| Crystal | Symmetry | Case | Theory | Remark | Result | experiment |
|---|---|---|---|---|---|---|
| La2FeAlO6 | Fm-3m, #225 | 7.5 GPa | r2SCAN meta-GGA | - | a-axis lattice constant 7.618 Å; mass density 6.862 g/cm^3; average nearest-neighbor distance ⟨dNN⟩ 2.032 Å; shortest bond length from O to its first coordination sphere 1.854 Å; longest center-to-vertex distance in the O coordination polyhedron 1.955 Å; ΔV/V0 -3.414 % | - |
| K2Pb2PSb | P3m1, #156 | keeping the K2Sn2PSb lattice | GGA-PBE | - | average nearest-neighbor distance ⟨dNN⟩ 3.015 Å; mean Pb-site bond distance (CN = 3) 2.856 Å | - |
| Rb2TlSbCl6 | Fm-3m, #225 | - | GGA-PBE | - | E_f -1.37 eV atom⁻¹ | - |
| Zr2SnPtS8 | C2/c, #15 | - | GGA-PBEsol | - | theoretical Eg 0.63 eV | - |
| antiperovskite Fe2Ni2N | P4/mmm, #123 | (001) in-plane biaxial strain of -2.4% | GGA-PBE | - | a-axis lattice constant 3.663 Å; unit-cell parameter c 3.865 Å; mass density 7.782 g/cm^3; average nearest-neighbor distance ⟨dNN⟩ 2.004 Å; shortest bond length from Fe to its first coordination sphere 1.932 Å; longest center-to-vertex distance in the Fe coordination polyhedron 2.663 Å | - |
| 2H-SiGe | - | -1.2% strain applied along the [11-20] axis | GGA-PBEsol | without LO-TO splitting | maximum zone-center phonon frequency (no LO-TO splitting) 411 cm⁻¹ | Si0.5Ge0.5 (diamond-type random alloy, Fd-3m): highest zone-centre phonon = 490 cm⁻¹ (film, 300 K, Raman scattering) |
| BaEuSi4 | P-3m1, #164 | - | GGA-PBE | - | mean density of states in a window of roughly ±0.2 eV centred on EF 0.536 states/eV per atom; spin polarisation in the vicinity of the Fermi level 38.44 %; arithmetic mean of the Voigt and Reuss shear moduli 37.27 GPa; E_VRH 91.64 GPa; elastic constant C11 125.1 GPa; elastic constant C12 47.06 GPa | - |
| InAlAsSb | Pmm2 | -1.2% biaxial strain in the (001) plane | GGA-PBE | - | longest center-to-vertex distance in the As coordination polyhedron 2.676 Å; (001) out-of-plane strain 1.200 % | - |